Crystal & Symmetry & System & Theory & Remark & Result & measured \\
\hline
radium gallium selenide Ra$_{2}$Ga$_{2}$Se$_{5}$ & Pbca, orthorhombic & (100) surface, another termination & r2SCAN+rVV10 & - & surface energy σ 0.47 J m⁻² & - \\
neodymium uranium oxide NdUO$_{4}$ & I4$_{1}$/amd, tetragonal & - & HSE06 hybrid DFT & 4f levels left out & theoretical bandgap 2.61 eV & - \\
WVNa$_5$S$_8$ & P-4, No. 81 & - & HSE06 hybrid DFT & - & theoretical bandgap 2.12 eV & - \\
sodium bismuth oxide NaBiO$_{3}$ & R-3c, rhombohedral & - & HSE06 hybrid DFT & - & theoretical direct gap E$_{g}$^dir 2.67 eV; theoretical E$_{gap}$ with SO coupling 2.68 eV; D$_{calc}$ 6.36 g/cm^3; ΔE vs. competing phases 12 meV atom⁻¹ & NaBiO3 (R-3): optical gap = 2.6 eV (at an unstated temperature), density = 6.5 g/cm³ (given as relative density) \\
lithium aluminum carbide LiAlC & Fddd, orthorhombic & - & DD-r2SCANH & - & smallest vertical gap relative to the band gap E$_{g}$, both from DD-r2SCANH 0.00 eV & - \\
(0001) Zr$_{5}$Mo$_{2}$Ge$_{2}$C$_{6}$ surface & P6$_{3}$/mmc, hexagonal & - & r2SCAN meta-GGA & - & surface energy σ 1.42 J m⁻² & - \\
niobium oxide Nb$_{6}$O & P4$_{2}$/mnm, tetragonal & - & r2SCAN meta-GGA & - & incompressibility 196 GPa & - \\
gadolinium copper oxide GdCuO$_{3}$ & R-3c, rhombohedral & - & r2SCAN+U+rVV10 & - & mean atomic volume 10.8 A^3/atom & - \\
CdF$_{2}$·2H$_{2}$O & C222$_{1}$, orthorhombic & - & HSE06 hybrid DFT & - & theoretical direct gap E$_{g}$^dir 5.75 eV & - \\
MoReB4 & P-6m2 & - & r2SCAN meta-GGA & - & incompressibility 324 GPa & - \\
Li$_{2}$Bi$_{2}$GaO$_{5}$(OH)$_{5}$ & P1, triclinic & - & HSE06 hybrid DFT & - & theoretical bandgap 3.12 eV & - \\
magnesium zinc gallium bromide MgZnGaBr$_{7}$ & Cc, monoclinic & (021) surface & r2SCAN meta-GGA & perhaps lowered by a distortion & surface energy σ 0.17 J m⁻² & - \\